Calculated properties

At the MS-B86bl level, the (010) face of InSTe (P2_1/c) (10.4 Å thick layer) shows an IP of 5.43 eV.
At the r²SCAN level, vanadium incorporated on the Gd sublattice (site 2 of 2) in C-type Gd2O3 (substitution level 1/16) shows a computed largest E_g near the Fermi energy of 1.734 eV and a computed E_gap (HOMO-LUMO) of 1.450 eV. When undoped Gd2O3 (Ia-3) is measured, the band gap is 5.4 eV (at an unstated temperature).
According to r²SCAN, Se incorporated on the S sublattice (SeS) in AgMnS4Zn2 (I-42m) (substitution level 1/16) has a density of states within about 0.4 eV of the Fermi energy of 0.268 states/eV per atom, a DOS spin polarization near E_F of 98.11 %, a net magnetic moment of the simulation cell (spin only) of 16 μ_B and a largest single-site spin moment (m_max) of 3.942 μ_B.
According to r²SCAN, the (10-10) face of Ni2RhSc3Sn3 (P-62m) (12.6 Å thick layer) has an average distance from each atom to its closest neighbor of 2.655 Å, a geometric slab thickness excluding atomic radii of 10.91 Å and a smallest interatomic separation of 2.569 Å.
According to HISS, La2Rh4Sb3Zr (P-4m2) has a density of states within about 0.4 eV of the Fermi energy of 0.490 states/eV per atom.
According to r²SCAN, a neutral Sc-on-In antisite (site 1 of 2) in ScInGaN3 (C2) (36-atom cell) has a mean outward displacement of first-shell atoms from the defect site of -0.037 Å and a largest displacement of a host atom of 0.062 Å.
At the LDA level, Mg3Zn18S9P2Te10 (P1) (middle pair) shows a computed largest E_g near the Fermi energy of 0.814 eV and a computed E_gap (HOMO-LUMO) of 0.000 eV.
At the LDA level, the neutral Zn vacancy (VZn) in O3Sn2Zn (Pmn2_1) (24-atom simulation cell, with respect to the elemental phases) (remark: doubtful: it includes the strain energy of another functional's geometry) shows a defect formation enthalpy ΔH_f of 2.47 eV.
At the r²SCAN level, the (100) face of ScTeZr (P4/nmm) (12.2 Å thick layer) shows a computed band-gap energy of 0.00 eV.
According to HISS, the (010) face of BrCaI2Rb (P2_1/m) (9.2 Å thick layer) has a computed band-gap energy of 4.96 eV.
At the HSE level, the (010) face of Ag2SrTe2 (C2/c) (8.8 Å thick layer) shows a surface energy per unit area of 0.46 J/m^2.
According to GGA-PBEsol, a neutral Te antisite on the P site (TeP) in GeLa4PTe2 (P2/m) (32 atoms/cell) has a density of states within about 0.4 eV of the Fermi energy of 0.361 states/eV per atom.
At the optB88-vdW level, Ca3LaMg8 (R3m) shows a density of states within about 0.4 eV of the Fermi energy of 0.713 states/eV per atom.
According to HSE, As substituting for Sb (site 4 of 5) in Ga3Al3PSb5 (Pmm2) (1 in 10) has a computed largest E_g near the Fermi energy of 1.073 eV and a computed E_gap (HOMO-LUMO) of 1.073 eV.
At the r²SCAN level, a neutral La-on-Ca antisite in CaLaPTe (R3m) (28-atom cell) shows a mean outward displacement of first-shell atoms from the defect site of 0.003 Å and a largest displacement of a host atom of 0.045 Å.
At the r²SCAN level, the (100) face of CoLaSr (Cmcm) (5.9 Å thick layer) (remark: doubtful: a label or description may not fit the structure that was computed) shows a net magnetization of 0.34 Bohr magnetons per atom.